{"formula": "InScYN3", "sg": "Imm2, No. 44", "xc": "BLYP", "hole effective mass (harmonic mean over directions) [m₀]": 0.536}
{"formula": "HfSnO4", "sg": "P4/mmm", "xc": "LDA", "remark": "doubtful", "static relative permittivity": 28}
{"formula": "Pb4SSe3", "sg": "P4/mmm, No. 123", "xc": "vdW-DF", "calculated electronic band gap [eV]": 0.8}
{"formula": "CuCo2Ru3", "sg": "Pm, No. 6", "xc": "PBE", "calculated electronic band gap [eV]": 0.0}
{"formula": "Ge3Si11", "sg": "R3m, No. 160", "case": "+1% [0001] uniaxial strain, lateral dimensions fixed", "xc": "GFN1-xTB (tight binding)", "hole effective mass (harmonic mean over directions) [m₀]": 0.235, "energy difference ΔE with respect to the unstrained lattice [meV atom⁻¹]": 1.059, "σ_uniaxial (tensile > 0) [GPa]": 1.495}
{"formula": "In", "sg": "Fm-3m", "xc": "PET-OMat-S (machine-learned potential)", "volume [A^3/atom]": 28, "expt.": "In (I4/mmm): volume = 26.14 Å³/atom (diffraction)"}
{"formula": "rock-salt GaN", "sg": "Fm-3m", "xc": "r2SCAN", "incompressibility [GPa]": 246, "expt.": "bulk modulus = 208 GPa (NaCl type, high-pressure phase, equation-of-state fit, high-pressure X-ray diffraction)"}
{"formula": "MnO", "sg": "R-3m", "case": "+2% uniaxial strain along [11-20]", "xc": "rigid-ion Morse (force field)", "volume [A^3/atom]": 11, "expt.": "unstrained MnO (Fm-3m): volume = 10.98 Å³/atom (diffraction)"}